First-principles data

| Formula | Symmetry | System | Theory | Calculated band gap E_g [eV] | expt. |
|---|---|---|---|---|---|
| CrWPt₂ intermetallic | C2/m, no. 12 | - | PBEsol | 0.00 | - |
| OsSi4P4 | P1 | - | HISS | 2.44 | - |
| BC8 elemental silicon | - | biaxial ε_∥ = -2.4%, (001) plane | SCAN | 0.00 | unstrained Si (BC8, Ia-3): band gap = 0.03 eV (direct) |
| YTeH | P6̄m2, no. 187 | - | MS-PBEl | 1.84 | - |
| strontium ruthenium oxide (SrRu₂O₆) | P3̄1m, no. 162 | biaxial ε_∥ = -1.6%, (101̄0) plane | r2SCAN | 0.00 | unstrained SrRu2O6 (P-31m): band gap = 0.4 eV (single crystal, 10 K, Ru L3 RIXS) |
| Li2GeMoN4 | I-4 | +2% biaxial strain in the (001) plane, other dimensions held | PBEsol | 1.53 | - |
| ordered HgIn₀.₅Al₀.₅I₂ | P1, no. 1 | +2.25% biaxial strain in (001), no Poisson relaxation | N12-SX | 2.14 | - |
| strontium cadmium copper oxide (SrCdCu₄O₆) | Pmm2, no. 25 | - | rMS-RPBEl | 0.00 | - |
| ordered Cd₀.₇₅Hg₀.₂₅S₀.₂₅Se₀.₇₅ | Amm2, no. 38 | - | LDA+SOC | 0.00 | - |
| Ag₂InBS₄ | I4̄, no. 82 | biaxial ε_∥ = +2%, (001) plane | QSGW | 2.71 | - |
| BaSr₂MgSi₂O₈ | P3̄m1, no. 164 | - | mTASK | 7.95 | - |
| MgCd3SeTe3 | Amm2 | - | MN15 | 2.53 | - |
| zirconium titanium hafnium nitride (Zr₄TiHfN₆) | P3m1, no. 156 | - | r2SCAN | 0.00 | - |
| ordered Mg₀.₅Zn₀.₅Se | R3m, no. 160 | biaxial ε_∥ = -3%, (0001) plane | GLLB-SC | 3.05 | - |
| ordered Ga₀.₂₅Sc₀.₂₅In₀.₅N | Cmmm, no. 65 | - | rMS-RPBEl | 0.73 | - |
| beryllium zinc telluride (BeZnTe₂) | P3m1, no. 156 | -2.25% biaxial strain in (0001), no Poisson relaxation | M05 | 3.20 | - |
| HgPtCl6 | C2/m | +1.5% uniaxial strain along [001] | RS-DDH | 3.14 | - |
| CdHg4Zn3Te8 | P3m1 | - | r2SCAN+D4 | 0.24 | - |
| AlB₂N₃ | I4̄m2, no. 119 | biaxial ε_∥ = +0.5%, (001) plane | HSE06 | 4.61 | - |
| V₃Zn₆Al₂Ga intermetallic | C2/m, no. 12 | biaxial ε_∥ = -2.25%, (001) plane | SOGGA11 | 0.00 | - |
| barium fluosilicate | Fm3̄m, no. 225 | - | r2SCAN | 7.77 | - |
| strontium yttrium scandium telluride (SrYScTe₄) | P2/m, no. 10 | - | GW (G0W0 from r2SCAN) | 1.71 | - |
| ordered Hg₀.₂₅Zn₀.₇₅Se₀.₇₅Te₀.₂₅ | P3m1, no. 156 | - | r2SCAN+rVV10 | 0.00 | - |
| Ca2SrBr6 | P-62m | - | r2SCAN | 4.44 | - |
| distrontium stannate | Cmce, no. 64 | - | HSE06 | 4.61 | optical gap = 4.6 eV (roughly, at an unstated temperature, by optical absorption) |
| Cu₂PtAl₃ intermetallic | Cmmm, no. 65 | - | LDA | 0.00 | - |
| CsSbTe₂ | R3m, no. 160 | - | HSE06 | 1.12 | - |
| Pt2CdGa | P4/mmm | - | r2SCAN | 0.00 | - |
| Pb4HgS3Se2 | R3m | - | AM05 | 0.44 | - |
| wurtzite-stannite Cu₂CdSiSe₄ | - | +2% uniaxial strain parallel to [010] | M08-SO | 3.70 | - |
| In3Ga3S3TeSe2 | P31m | - | rVV10 | 0.25 | - |
| Cs₃KRb₂Au₃F₃ | Cm, no. 8 | - | CAM-B3LYP | 3.99 | - |